AuAgIn [F4̄3m]
functional: PET-OMat-S (machine-learned potential)
volume per atom: 23.1 Å³/atom

CaMg₂Sb₂ [P3̄m1], biaxially strained by -0.5% in the (0001) plane
functional: LDA
volume per atom: 27.0 Å³/atom
expt.: unstrained CaMg2Sb2 (P-3m1): volume = 28.51 Å³/atom (diffraction)

NaTlSe₂ [R3̄m]
functional: MACE-MPA-0+D3(BJ) (machine-learned potential)
volume per atom: 24.6 Å³/atom

WC-type niobium nitride, P = 3 GPa
functional: r2SCAN
volume per atom: 10.8 Å³/atom
expt.: NbN (P-6m2) at ambient pressure: volume = 10.44 Å³/atom (diffraction)

Ti₂Cd [I4/mmm]
functional: MACE-MPA-0 (machine-learned potential)
volume per atom: 18.3 Å³/atom
expt.: volume = 18.36 Å³/atom (diffraction)

purple plague (AuAl₂)
functional: r2SCAN
volume per atom: 18.1 Å³/atom
expt.: volume = 18.00 Å³/atom (diffraction)

TlMgBi [P4/nmm]
functional: PBEsol
volume per atom: 29.5 Å³/atom

B₂PSb [P4̄m2], P = 6 GPa
functional: rSCAN
volume per atom: 14.0 Å³/atom

rutile tin dioxide, biaxially strained by +3% in the (001) plane
functional: revPBE+D3(BJ)
volume per atom: 13.3 Å³/atom
expt.: unstrained SnO2 (P42/mnm): volume = 11.91 Å³/atom (diffraction)

B1 magnesium selenide
functional: MACE-MPA-0 (machine-learned potential)
volume per atom: 20.8 Å³/atom

nickeline (nickel arsenide), +1.5% [0001] uniaxial strain
functional: CHGNet 0.3.0 (machine-learned potential)
volume per atom: 14.4 Å³/atom
expt.: unstrained NiAs (P63/mmc): volume = 14.07 Å³/atom (diffraction)

zinc-blende Si₀.₅Ge₀.₅
functional: GFN1-xTB (tight binding)
volume per atom: 23.1 Å³/atom

CsCl-type CuPd
functional: r2SCAN
volume per atom: 13.2 Å³/atom
expt.: volume = 13.34 Å³/atom (diffraction)

tantalum phosphide (TaP) [I4₁md], P = 4 GPa
functional: PBEsol
volume per atom: 15.2 Å³/atom

tetragonal yttrium dicarbide [I4/mmm], P = 6 GPa
functional: r2SCAN
volume per atom: 13.3 Å³/atom
expt.: YC2 (I4/mmm) at ambient pressure: volume = 13.95 Å³/atom (diffraction)

face-centered cubic platinum, biaxially strained by +2.4% in the (001) plane
functional: PBE
volume per atom: 15.9 Å³/atom
expt.: unstrained Pt (Fm-3m): volume = 15.09 Å³/atom (diffraction)